Computed values

According to LDA, InBrCl2 [P1] (remark: without LO-TO splitting) has a highest zone-center phonon frequency of 280 cm-1.
According to PBEsol, Sn2RbCsO3 [R-3m] (-0.8% biaxial strain in the (10-10) plane) (remark: without LO-TO splitting) has a highest zone-center phonon frequency of 676 cm-1.
According to rVV10, SnWS2Se2 [R3m] (remark: without LO-TO splitting) has a highest zone-center phonon frequency of 366 cm-1.
At the HSE06 level, ZrYF6 [Fm-3m] (on the lattice of ScZrF6) (remark: without LO-TO splitting) shows a highest zone-center phonon frequency of 660 cm-1.
According to r2SCAN, Te2SeSO8 [Cm] (+2% biaxial strain in the (010) plane) (remark: without LO-TO splitting) has a highest zone-center phonon frequency of 967 cm-1.
According to PBEsol, CuGe2Bi3 [Imm2] (remark: without LO-TO splitting) has a highest zone-center phonon frequency of 202 cm-1.
At the PBEsol level, Rh4SiP [R-3m] (remark: without LO-TO splitting) shows a highest zone-center phonon frequency of 384 cm-1.
According to PBEsol, SnCdGeO5 [C2/c] (remark: without LO-TO splitting) has a highest zone-center phonon frequency of 804 cm-1.
At the PBEsol level, zinc-blende BP [F-43m] (-1.6% uniaxial strain along [001]) (remark: without LO-TO splitting) shows a highest zone-center phonon frequency of 819 cm-1. Experiment gives unstrained BP (zinc blende, F-43m) a highest zone-centre phonon of 794 cm⁻¹ (300 K, Raman scattering).
At the HSE06 level, ZnB2GeO6 [R-3] (remark: without LO-TO splitting) shows a highest zone-center phonon frequency of 1269 cm-1.
According to PBEsol, HgZnSe2 [P-4m2] (at 6 GPa) (remark: without LO-TO splitting) has a highest zone-center phonon frequency of 245 cm-1.
According to PBEsol, Pb2Ge3SeTe4 [Imm2] (remark: without LO-TO splitting) has a highest zone-center phonon frequency of 158 cm-1.
According to r2SCAN, HgCa2NSb [P4/mmm] (remark: without LO-TO splitting) has a highest zone-center phonon frequency of 423 cm-1.
According to PBEsol, Pd3CuW2 [Pmm2] (on the lattice of W2PtPd3) (remark: without LO-TO splitting) has a highest zone-center phonon frequency of 208 cm-1.
At the SevenNet-l3i5 (machine-learned potential) level, PdPtH6 [R-3] (remark: without LO-TO splitting) shows a highest zone-center phonon frequency of 1523 cm-1.
At the r2SCAN level, LaWN3 (lanthanum tungsten nitride) [Pmc2_1] (remark: without LO-TO splitting) shows a highest zone-center phonon frequency of 963 cm-1.
According to r2SCAN, RuRb2ClBr5 [I4mm] (on the lattice of Cs2RuClBr5) (remark: without LO-TO splitting) has a highest zone-center phonon frequency of 304 cm-1.
According to PBEsol, NiCoLa2Se6 [R-3] (remark: without LO-TO splitting) has a highest zone-center phonon frequency of 209 cm-1.
According to PBEsol, Sn3As2SeS5 [P1] (+1% biaxial strain in the (010) plane, other dimensions held) (remark: without LO-TO splitting) has a highest zone-center phonon frequency of 343 cm-1.
At the PBEsol level, TiRuRhMg [F-43m] (remark: without LO-TO splitting) shows a highest zone-center phonon frequency of 340 cm-1.
According to r2SCAN, Sr2Cr3As2O2 [I-4m2] (at 8 GPa) (remark: without LO-TO splitting) has a highest zone-center phonon frequency of 508 cm-1.
At the PBEsol level, SnSi7 [P3m1] (remark: without LO-TO splitting) shows a highest zone-center phonon frequency of 483 cm-1.
At the PET-OMat-S (machine-learned potential) level, Ag2Pb2Se3 [C2/m] (remark: without LO-TO splitting) shows a highest zone-center phonon frequency of 156 cm-1.
At the PBEsol level, Zr2P2O [C2/m] (-1% biaxial strain in the (100) plane) (remark: without LO-TO splitting) shows a highest zone-center phonon frequency of 599 cm-1.